* InAl5N6 (space group No. 156), Si incorporated on the Al sublattice (SiAl) (site 3 of 5), 1 of 20 replaced: GGA-PBEsol lattice parameter a 3.167 Å, lattice parameter c 15.50 Å, average distance from the dopant site to its 4 nearest neighbors 1.805 Å, relative change in mean atomic volume -0.183 %
* ordered InAs0.5Sb0.5 (space group No. 115), neutral vacancy on the Sb sublattice (VSb), 32-atom supercell: PBE+D3 theoretical energy gap between occupied and unoccupied states 0.000 eV
* WSSe (space group P-3m1), sheet, 5 layers: LDA+SOC theoretical smallest valence-to-conduction band gap at the same k-point 1.473 eV; vs experiment: WSSe (alloy, P63/mmc): optical gap 1.77 eV (1 layer, micro-photoluminescence peak)
* VTaC2 (space group No. 166), (10-10) facet, t_film = 4.4 Å: GGA-PBEsol mean nearest-neighbour distance 2.020 Å, film thickness t from the outermost nuclear positions 4.081 Å, min. internuclear distance 1.933 Å
* HgZnSeTe (space group No. 156): PBE+D3 (remark: doubtful: it includes the strain energy of another functional's geometry) E_f -0.28 eV per atom
* NiCuAl (space group No. 156): GGA-PBE lattice parameter a 2.687 Å, lattice parameter c 6.035 Å
* TiTaCAl (space group No. 160), (11-20) facet, t_film = 6.1 Å: optB88-vdW (remark: doubtful: it includes the strain energy of another functional's geometry) surface energy γ 2.64 J/m2
* B1 AlN, Si incorporated on the Al sublattice (SiAl), 1 of 27 replaced: HSE06 hybrid DFT theoretical largest energy gap near the Fermi level 4.224 eV, theoretical energy gap between occupied and unoccupied states 0.754 eV, net spin magnetic moment per cell 1 μB, maximum local spin moment 0.334 μB; vs experiment: undoped AlN (2H, P63mc): band gap 6.2 eV (300 K)
* rock-salt ZrC (space group No. 225), neutral native Zr interstitial (Zr_i), 54-site supercell, μ_Zr at the Zr-rich limit: AM05 (remark: doubtful: it includes the strain energy of another functional's geometry) E_form 8.75 eV
* diamond-cubic Ge (space group Fd-3m): GGA-PBE V/N 23.9 Å3/atom; vs experiment: volume 22.64 Å³/atom (298 K, diffraction)
* LiF (space group No. 221): SevenNet-0 (machine-learned potential) V/N 8.4 Å3/atom; vs experiment: LiF (Fm-3m): volume 8.17 Å³/atom (diffraction)
* ordered Sn0.5Ge0.5O2 (space group No. 14), (010) facet, t_film = 9.4 Å: GGA-PBE mean nearest-neighbour distance 1.910 Å, film thickness t from the outermost nuclear positions 9.107 Å, min. internuclear distance 1.825 Å
* B2 AlNi (space group Pm-3m), (110) surface, 4.1 Å film: GGA-PBE density of states N(E) averaged over approximately EF ± 0.2 eV 0.715 states/eV per atom
* CaPbTe2 (space group No. 166), (11-20) facet, t_film = 9.0 Å: RPBE electron affinity 3.17 eV
* sphalerite-type CdSe, (110) facet, t_film = 8.6 Å: RPBE (remark: doubtful: it includes the strain energy of another functional's geometry) surface energy γ 0.16 J/m2
* PtPdSi2 (space group No. 11): GGA-PBE min. internuclear distance 2.447 Å
* ordered KI0.75Cl0.25 (space group No. 229): PET-OMat-S (machine-learned potential) bulk modulus B 13 GPa
* In2AlSb2As (space group No. 156), (11-20) facet, t_film = 4.4 Å: HSEsol E_vac − E_VBM 5.49 eV
* rock-salt ZrN (space group No. 225), (110) facet, t_film = 6.5 Å: GGA-PBEsol theoretical Eg 0.00 eV; vs experiment: bulk ZrN (Fm-3m): band gap 0 eV (a metal, no gap)
* GeSi5 (space group No. 119), (100) facet, 7.8 Å layer with hydrogen surface passivation: HSE06@PBE theoretical Eg 1.88 eV
* VAsO5 (space group No. 2), atomically thin sheet, 2-layer slab: LDA+U electron affinity 7.02 eV
* BiSbBr6 (space group C2), sheet, 2 layers: vdW-DF-cx theoretical Eg 2.45 eV
* L12 MnNi3 (space group Pm-3m): GGA-PBEsol net magnetic moment μ 1.13 μ_B/atom; vs experiment: saturation moment per atom 1.015 μB (ordered, annealed 3 weeks at 470 C, extrapolated to infinite field and 0 K, specific magnetization)
* HfSeTe (space group No. 156), atomically thin sheet, 4-layer slab: PBE+D3(BJ) density of states N(E) averaged over approximately EF ± 0.2 eV 0.214 states/eV per atom
* AlInGaSe2S (space group Cm): PET-OMat-S+D3(BJ) (machine-learned potential) bulk modulus B 27 GPa
* Li2AgSn2 (space group No. 141), (001) facet, t_film = 14.9 Å: PET-MAD-S 1.6 (machine-learned potential) surface energy γ 1.12 J/m2
* AlGaO3 (space group No. 148), (0001) facet, t_film = 17.7 Å: SevenNet-0 (machine-learned potential) surface energy γ 0.90 J/m2
* HfTiO4 (space group P-421m): GGA-PBEsol lattice parameter a 4.711 Å, lattice parameter c 6.158 Å, theoretical density 7.056 g/cm³, mean nearest-neighbour distance 1.968 Å, min. internuclear distance 1.937 Å; vs experiment: HfTiO4 (Pbcn): density 7.21 g/cm³
* Hg2Zr2P3Cl3 (space group No. 12): PBE+D3(BJ) max. Γ phonon freq. (computed cell) 340.2 cm^-1
* PtS2 (space group No. 164), atomically thin sheet, 3-layer slab: LDA+SOC E_vac − E_VBM 5.60 eV
* LiCl (space group No. 71), neutral interstitial Xe (Xe_i), (110)-oriented, in-plane biaxial strain of -2%, supercell size 32 atoms: HSE06@PBE theoretical largest energy gap near the Fermi level 6.336 eV, theoretical energy gap between occupied and unoccupied states 6.336 eV; vs experiment: undoped LiCl (Fm-3m): band gap 9.5 eV (approximate, exciton absorption not clearly separated, optical absorption)
* Hf2ZrTiN4 (space group No. 10), O incorporated on the N sublattice (ON) (next to 3 Hf, 2 Ti and 1 Zr), 6.25% O-doped: r2SCAN meta-GGA lattice parameter a 5.493 Å, lattice parameter b 3.171 Å, lattice parameter c 5.491 Å, average distance from the dopant site to its 6 nearest neighbors 2.348 Å, relative change in mean atomic volume 0.292 %